First-principles data

PtSe₂, nanosheet, bilayer, parallel stacking, Se above subsurface Se | HSE06 | valence band maximum below the vacuum level: 5.15 eV
cubic Rb₂Se | PET-OMat-S (machine-learned potential) | V/N: 44.7 Å^3/atom [experiment: volume = 42.97 Å³/atom (diffraction)]